Calculations on orthorhombic ordered Hf$_{0.5}$Zr$_{0.5}$MoN$_2$ (#25) with r²SCAN yield a volume of 11 Å3/atom.

Calculations on MoTaS2Se2 (P3m1) with LDA yield a density of states within about 0.2 eV of the Fermi energy of 0.436 states/eV per atom.

With PET-OMat-S (machine-learned potential), we obtain for monoclinic ordered NaBiS$_{1.5}$Te$_{0.5}$ (#8) (uniaxially strained by -0.8% along [100]) an E(ε) − E(0) of 0.196 meV/atom and a uniaxial stress (tension positive) of -0.297 GPa.

Calculations on tetragonal AlH$_2$F (#123) with PBE yield a calculated E$_g$ of 2.0 eV.

With r²SCAN, we obtain for rhombohedral ScInO$_3$ (#167) (remark: without LO-TO splitting) a highest optical phonon frequency at Γ of 652 cm-1.

Calculations on cubic Mn$_4$GeS$_8$ (#216) with r²SCAN (remark: doubtful: it includes the strain energy of another functional's geometry) yield an enthalpy of formation of -0.5 eV/atom.

Calculations on cubic InLuLi$_2$I$_6$ (#225) with PET-OMat-S (machine-learned potential) yield a volume of 49 Å3/atom.

Calculations on Ru2GeSi (P21) (-0.75% uniaxial strain along [010]) with HSE06 (remark: doubtful: the step to a band edge, which was taken from another method's bands, may not hold here) yield a calculated E$_g$ of 0.6 eV. As measured, unstrained RuSi0.5Ge0.5 (alloy, P213) has a band gap of 0.2 eV (electrical transport).

With r²SCAN, we obtain for a sheet of HfSSe an enthalpy of formation of -1.7 eV/atom.

With PBE, we obtain for monoclinic ordered Ga$_{0.25}$Al$_{0.75}$N (#6) a calculated E$_g$ of 3.6 eV. Experimentally, Ga0.25Al0.75N (alloy, wurtzite, P63mc) has a band gap of 5.25 eV (film, 300 K, deep-UV photoluminescence).

With PBEsol, we obtain for a free-standing 2D crystal of VO$_2$ (with the lattice vectors of NbO$_2$) a magnetic moment of 0.2 μB/atom.

Calculations on 4H-SiC (biaxially strained by +1% in the (10-10) plane) with PBEsol yield a static ε$_r$ of 11. In the lab, unstrained SiC (4H, P63mc) shows a static permittivity of 9.7 (300 K).

Calculations on TiNb3Ru8 (P-4m2) with PBE yield a calculated E$_g$ of 0.0 eV.

Calculations on Li2VSe2 (Fmm2) (-1% biaxial strain in the (001) plane) with PBEsol yield a calculated E$_g$ of 0.0 eV.

Calculations on triclinic SrCsCl$_3$ (#1) with revPBE+D3(BJ) yield an electron band mass of 0.44 m_e.

Calculations on t-ZrO$_2$ (uniaxially strained by -1% along [110]) with PBEsol (remark: without LO-TO splitting) yield a highest optical phonon frequency at Γ of 646 cm-1. As measured, unstrained ZrO2 (tetragonal, P42/nmc) has a highest zone-centre phonon of 648 cm⁻¹ (powder, Raman spectroscopy).

Calculations on rhombohedral Fe$_2$O$_3$ (#167) (biaxially strained by -1.5% in the (0001) plane) with WC yield a calculated E$_g$ of 0.0 eV. Experiment gives unstrained Fe2O3 (hematite, R-3c) a band gap of 2.2 eV (direct).

Calculations on rhombohedral Ni$_3$IrSi$_4$ (#146) with PBE yield a mass density of 8.259 g/cm³, a mean nearest-neighbor separation of 2.386 Å, an a of 6.497 Å, a c-axis length of 7.930 Å and an avg. NN distance at the Ir site (13 neighbors) of 2.655 Å.

Calculations on orthorhombic MoGe$_2$ (uniaxially strained by +3% along [001]) with r²SCAN yield a density of states within about 0.4 eV of the Fermi energy of 0.138 states/eV per atom, an E(ε) − E(0) of 13.25 meV/atom and a uniaxial stress (tension positive) of 8.897 GPa.

Calculations on cubic Cu$_2$O (#224) (biaxially strained by -1.2% in the (111) plane) with PBE yield a calculated E$_g$ of 0.4 eV. When unstrained Cu2O (Pn-3m) is measured, the band gap is 2.1 eV (298 K).

Calculations on tetragonal WTaS$_8$ (#89) with PET-OMat-S (machine-learned potential) yield a volume of 18 Å3/atom.

With PET-MAD-S 1.6 (machine-learned potential), we obtain for trigonal NbTaVC$_3$ (#164) (ordering with P-3m1 symmetry, 33% of pairs unlike) an enthalpy of formation of -0.7 eV/atom.

Calculations on monoclinic NbNiO$_2$F$_2$ (#15) with r²SCAN yield a magnetic moment of 0.2 μB/atom.

With PBEsol, we obtain for tetragonal Zr$_2$MgCaP$_4$ (#123) (remark: doubtful: it includes the strain energy of another functional's geometry) an enthalpy of formation of -1.1 eV/atom.

With PBE, we obtain for ZrWN2 (P-3m1) a density of states within about 0.2 eV of the Fermi energy of 0.283 states/eV per atom and a mean Fermi velocity ⟨v$_F$⟩ of 3.952 10⁵ m/s.

Calculations on beta-tridymite SiO$_2$ (#194) (at 4 gigapascals) with PBE+D3(BJ) yield a calculated direct band gap of 5.490 eV. When SiO2 (P42/mnm) at ambient pressure is measured, the optical gap is 8.75 eV (single crystal, 290 K, optical absorption threshold).

Calculations on a free-standing 2D crystal of ScTeCl with r²SCAN yield a lowest Γ-point phonon frequency excluding acoustic modes (imaginary reported as negative) of 125.5 cm-1.

Calculations on rhombohedral SnPbSbCl (#160) (biaxially strained by +1% in the (0001) plane) with PBEsol yield an E(ε) − E(0) of 1.016 meV/atom and a half-trace of the in-plane stress tensor (compression negative) of 0.553 GPa.

With r²SCAN, we obtain for tetragonal PbGe (#119) a volume of 26 Å3/atom.

Calculations on zinc-blende InN (-2.4% biaxial strain parallel to (001), zero out-of-plane strain) with GFN1-xTB (tight binding) yield an E(ε) − E(0) of 11.30 meV/atom and a half-trace of the in-plane stress tensor (compression negative) of -4.585 GPa.

Calculations on tetragonal NbLaSe$_4$ (#88) (biaxially strained by -1% in the (001) plane) with HSE06@PBE yield a calculated E$_g$ of 1.8 eV.

With HSE06@PBE, we obtain for GeSiN2O (Cm) (+2.4% uniaxial strain along [001], other dimensions held) a calculated E$_g$ of 4.9 eV.